Simulation summary

| formula | symmetry | case | functional | remark | result | experimental value |
|---|---|---|---|---|---|---|
| GeSi3 | P3m1 | +1.6% uniaxial strain along [0001], other dimensions held | GFN1-xTB (tight binding) | without LO-TO splitting | highest optical phonon frequency at Γ 435 cm-1 | Si0.75Ge0.25 (diamond-type random alloy, Fd-3m): highest zone-centre phonon 502 cm⁻¹ (film, 300 K, Raman scattering) |
| GeSi2N4 | Pm | +2.4% biaxial strain in the (100) plane, other dimensions held | PET-OMAD-S (machine-learned potential) | - | ΔE vs. the undeformed cell 19.70 meV/atom; average of the two in-plane principal stresses (tension taken as positive) 11.31 GPa | - |
| As4Ga8NP3 | R3m, no. 160 | +1.5% biaxial strain in the (0001) plane | GGA-PBEsol | - | lattice parameter a 7.796 Å; c-axis lattice parameter 18.74 Å; mass per unit volume 4.869 g/cm^3; avg. NN distance rNN 2.274 Å; shortest As–neighbor distance in the first coordination shell 2.397 Å; maximum first-shell bond length around arsenic 2.476 Å | - |
| AgCl2Cu | P-4m2, no. 115 | - | vdW-DF-cx | doubtful: it relaxed to a cell whose proportions differ from the given one's by over 8% | electron effective mass m* 0.27 m_e | - |
| ordered Sn0.2Ge0.2Si0.6 | R3m, no. 160 | - | r²SCAN | - | lattice parameter a 4.039 Å; c-axis lattice parameter 49.62 Å; mass per unit volume 3.916 g/cm^3; avg. NN distance rNN 2.434 Å | - |
| SiSbAsO7 | P63 | +1.6% biaxial strain in the (11-20) plane | GGA-PBE | - | hole eff. mass (directional harmonic avg.) 3.009 m_e; ΔE vs. the undeformed cell 2.891 meV/atom; average of the two in-plane principal stresses (tension taken as positive) 2.296 GPa | - |
| O6Pb2SnZr | P4/mmm, no. 123 | - | SevenNet-l3i5 (machine-learned potential) | - | second-order elastic constant C44 64.63 GPa | - |
| CdNiO2 | R-3m, no. 166 | - | r²SCAN | - | maximum spin magnetic moment on a single atom 1.641 μB | - |